Experiment gives unstrained CuInSe2 (I-42d) a volume of 24.24 Å³/atom (diffraction). With PET-MAD-S 1.6 (machine-learned potential), we obtain for CuInSe2 (copper indium diselenide) (space group P3m1) (under biaxial strain of +1% in the (0001) plane) a volume per atom of 25 Å3/atom.